Compound; Space group; System; Theory; Result; lab value
monoclinic PdNi3Ge2Si2; Pm; +0.8% equibiaxial strain in (100); DFT (PBEsol); "electronic density of states near the Fermi level (within about 0.2 eV) 0.287 states/eV per atom; direction-averaged in-plane stress σip (positive for tension) 1.951 GPa"; -
hexagonal TiReS4; P-6m2; -; vdW-DF; "electronic density of states near the Fermi level (within about 0.2 eV) 0.650 states/eV per atom; spin polarization near EF 17.12 %; maximum spin magnetic moment on a single atom 0.110 Bohr magnetons"; -
cubic SRO; -; under an applied pressure of 5 GPa; DFT (PBE); "electronic density of states near the Fermi level (within about 0.2 eV) 0.495 states/eV per atom; spin polarization near EF 2.17 %; maximum spin magnetic moment on a single atom 1.141 Bohr magnetons"; SrRuO3 (Pnma) at ambient pressure: ordered moment 1.4 μB (for Ru, neutron powder diffraction)
rutile-type ruthenium(IV) oxide; -; -; optB88-vdW; electronic density of states near the Fermi level (within about 0.2 eV) 0.548 states/eV per atom; -
tetragonal HfVS4; I-4m2; under an applied pressure of 5 GPa; DFT (PBEsol); "electronic density of states near the Fermi level (within about 0.2 eV) 0.480 states/eV per atom; spin polarization near EF 19.84 %; maximum spin magnetic moment on a single atom 0.424 Bohr magnetons"; -
orthorhombic PtAuCu2Zn4; Pmmm; cell parameters taken from CoAuCu2Zn4; DFT (PBEsol); electronic density of states near the Fermi level (within about 0.2 eV) 0.262 states/eV per atom; -
hexagonal TaSTe; P-6m2; cell parameters taken from ReSTe; LAK; electronic density of states near the Fermi level (within about 0.2 eV) 0.915 states/eV per atom; -
monoclinic AuCu3Ge4; P2/m; uniaxial strain ∥ [100]: -1.5%; DFT (LDA); electronic density of states near the Fermi level (within about 0.2 eV) 0.338 states/eV per atom; -